Calculated properties

Task: estimate the PBEsol result for SnInPt (F-43m).
Answer: resistivity at 300 K 7.8 μΩ cm

Q: What does PBEsol give for Sn2Ir2La (I4/mmm)?
A: The resistivity at 300 K is 34.1 μΩ cm.

Q: What does r2SCAN give for Zr2CSe MAX phase (P63/mmc)?
A: The resistivity at 300 K is 18.2 μΩ cm.
In the lab, it shows a resistivity of 157 μΩ cm (211 MAX phase, hexagonal, ceramic, 98.3% dense, 293.15 K, four-probe).

Q: What does r2SCAN give for Cu2SrGeAs (I4mm)?
A: The resistivity at 300 K is 18.2 μΩ cm.

Q: What does r2SCAN give for Rb2Na5CaH4 (P4/mmm)?
A: The resistivity at 300 K is 16.8 μΩ cm.

Task: estimate the r2SCAN result for Ti3N2H (Immm).
Answer: resistivity at 300 K 26.9 μΩ cm

Q: What does PBEsol give for Ga5NiLu3 (P-62m)?
A: The resistivity at 300 K is 25.4 μΩ cm.

Q: What does PBEsol give for La2CF (P-3m1)?
A: The resistivity at 300 K is 145.3 μΩ cm.

Q: What does r2SCAN give for NbZrGe (I4/mmm)?
A: The resistivity at 300 K is 18.0 μΩ cm.

Q: What does PBEsol give for Sn2LaLi (Cmcm)?
A: The resistivity at 300 K is 45.0 μΩ cm.

Task: estimate the r2SCAN result for In3Zr (I4/mmm).
Answer: resistivity at 300 K 14.1 μΩ cm

Task: estimate the PBEsol result for Pd2MgY (Fm-3m).
Answer: resistivity at 300 K 14.8 μΩ cm